DFT results

At the PET-MAD-S 1.6 (machine-learned potential) level, NiAs-type titanium arsenide ((0001) plane strained biaxially by +1.6%, remaining dimensions unchanged) (remark: without LO-TO splitting) shows a top optical phonon of 247 cm-1.

According to PBE+D3(BJ), ordered Zn<sub>0.5</sub>Hg<sub>0.5</sub>I<sub>2</sub> (space group P-4m2, #115) (remark: without LO-TO splitting) has a top optical phonon of 195 cm-1.

According to rigid-ion Morse (force field), Ba2ZrTiO6 (space group P4mm) (-3% biaxial strain in the (110) plane) (remark: doubtful; without LO-TO splitting) has a top optical phonon of 1044 cm-1.

According to PBEsol, TaWMo2 (space group Cmm2) (remark: without LO-TO splitting) has a top optical phonon of 253 cm-1.

At the MACE-MPA-0 (machine-learned potential) level, ordered CuTe<sub>0.5</sub>Se<sub>0.5</sub> (space group P3m1, #156) (remark: without LO-TO splitting) shows a top optical phonon of 214 cm-1.

According to SevenNet-0+D3(BJ) (machine-learned potential), BiSbS<sub>2</sub>I<sub>2</sub> (space group Pmn2<sub>1</sub>, #31) (+1.5% [100] uniaxial strain) (remark: without LO-TO splitting) has a top optical phonon of 282 cm-1.

In experiments on CuInO2 (3-layer polytype, R-3m), the highest zone-centre phonon is 678 cm⁻¹ (powder, Raman). According to PBE, 2H-CuInO2 (space group P63/mmc) (remark: without LO-TO splitting) has a top optical phonon of 673 cm-1.

According to r2SCAN, ThZn2 (space group P6/mmm) (remark: without LO-TO splitting) has a top optical phonon of 191 cm-1.

Experimentally, unstrained SiO2 (P41212) has a highest zone-centre phonon of 1196 cm⁻¹ (powder, infrared spectroscopy). According to SevenNet-0 (machine-learned potential), α-cristobalite silica (-1% [001] uniaxial strain) (remark: without LO-TO splitting) has a top optical phonon of 1163 cm-1.

At the MACE-MPA-0 (machine-learned potential) level, Ta<sub>3</sub>Mo<sub>2</sub>C<sub>5</sub> (space group Immm, #71) (remark: without LO-TO splitting) shows a top optical phonon of 605 cm-1.

At the PET-MAD-S 1.6 (machine-learned potential) level, Ga<sub>3</sub>AlPBi<sub>3</sub> (space group Cm, #8) (remark: without LO-TO splitting) shows a top optical phonon of 391 cm-1.

At the PET-MAD-S 1.6 (machine-learned potential) level, Ge<sub>7</sub>SeTe<sub>6</sub> (space group R3, #146) (remark: without LO-TO splitting) shows a top optical phonon of 178 cm-1.

According to PET-OMAD-S (machine-learned potential), GaB<sub>2</sub>P<sub>3</sub> (space group I-4m2, #119) (remark: without LO-TO splitting) has a top optical phonon of 721 cm-1.

At the PBEsol level, ordered In<sub>0.5</sub>Ga<sub>0.5</sub>As<sub>0.5</sub>Sb<sub>0.5</sub> (space group P3m1, #156) ([0001]–[1-100] shear strain: +4.5%) (remark: without LO-TO splitting) shows a top optical phonon of 237 cm-1.

At the SevenNet-l3i5 (machine-learned potential) level, Mg<sub>2</sub>GeZnO<sub>4</sub> (space group P4mm, #99) (remark: without LO-TO splitting) shows a top optical phonon of 546 cm-1.

At the PBE level, rock-salt YSb (space group Fm-3m) (remark: without LO-TO splitting) shows a top optical phonon of 159 cm-1.

Measurements on unstrained La2O3 (P-3m1) find a highest zone-centre phonon of 408 cm⁻¹ (single crystal, Raman spectroscopy). According to PBEsol, bixbyite lanthanum oxide ((111) plane strained biaxially by +2.4%, remaining dimensions unchanged) (remark: without LO-TO splitting) has a top optical phonon of 481 cm-1.

At the PBE level, ReO3-type tungsten trioxide (-3% [111] uniaxial strain) (remark: without LO-TO splitting) shows a top optical phonon of 584 cm-1.

At the PBE level, NbRuSb (space group F-43m) (on the lattice of NbCoSb) (remark: without LO-TO splitting) shows a top optical phonon of 272 cm-1.

At the r²SCAN+D3(BJ) level, ordered Mg<sub>0.25</sub>Zn<sub>0.75</sub>S (space group P3m1, #156) ((0001) plane strained biaxially by +1.5%, remaining dimensions unchanged) (remark: without LO-TO splitting) shows a top optical phonon of 388 cm-1.

At the PBE+D3(BJ) level, NbSeTe (space group P-6m2) (remark: without LO-TO splitting) shows a top optical phonon of 291 cm-1.

In the lab, unstrained InSe (P63/mmc) shows a highest zone-centre phonon of 227 cm⁻¹ (micro-Raman at room temperature). At the r²SCAN+D3(BJ)-ATM level, beta-indium monoselenide ((0001) in-plane biaxial strain of -4.5%) (remark: without LO-TO splitting) shows a top optical phonon of 246 cm-1.

At the SevenNet-0 (machine-learned potential) level, a nanosheet of SnSe (tin selenide) (both in-plane lattice constants changed by +4.8%) (remark: without LO-TO splitting) shows a top optical phonon of 167 cm-1.

At the LDA level, a nanosheet of As<sub>2</sub>Se<sub>3</sub> (arsenic triselenide) (both in-plane lattice constants changed by +2.4%) (remark: without LO-TO splitting) shows a top optical phonon of 293 cm-1.

According to PET-MAD-S 1.6 (machine-learned potential), Pt<sub>3</sub>Zn<sub>3</sub>SnSb (space group Pmm2, #25) (remark: doubtful: it relaxed to a cell whose proportions differ from the given one's by over 8%; without LO-TO splitting) has a top optical phonon of 212 cm-1.

In experiments on Al4C3 (R-3m), the highest zone-centre phonon is 864 cm⁻¹ (the highest of six Raman-active modes, at room temperature, by Raman spectroscopy, on a powder). At the CHGNet 0.3.0 (machine-learned potential) level, rhombohedral aluminum carbide ((0001) in-plane biaxial strain of +3%) (remark: without LO-TO splitting) shows a top optical phonon of 735 cm-1.

According to SevenNet-0 (machine-learned potential), Mn2Co3Ni3 (space group P4mm) (remark: without LO-TO splitting) has a top optical phonon of 228 cm-1.

According to Stillinger-Weber (force field), a nanosheet of WSSe (both in-plane lattice constants changed by -1%) (remark: without LO-TO splitting) has a top optical phonon of 482 cm-1.

At the MACE-MPA-0 (machine-learned potential) level, KLuZr<sub>2</sub>O<sub>6</sub> (space group Pmm2, #25) (remark: without LO-TO splitting) shows a top optical phonon of 721 cm-1.

At the PET-OMat-S (machine-learned potential) level, PdCo<sub>3</sub>Ge<sub>4</sub> (space group Pm, #6) (remark: without LO-TO splitting) shows a top optical phonon of 292 cm-1.

According to PBEsol, YScAl<sub>2</sub>N<sub>4</sub> (space group Pmm2, #25) (remark: without LO-TO splitting) has a top optical phonon of 696 cm-1.

According to PBEsol+D3(BJ), ordered CdS<sub>0.5</sub>Te<sub>0.5</sub> (space group P6<sub>3</sub>mc, #186) (remark: without LO-TO splitting) has a top optical phonon of 302 cm-1.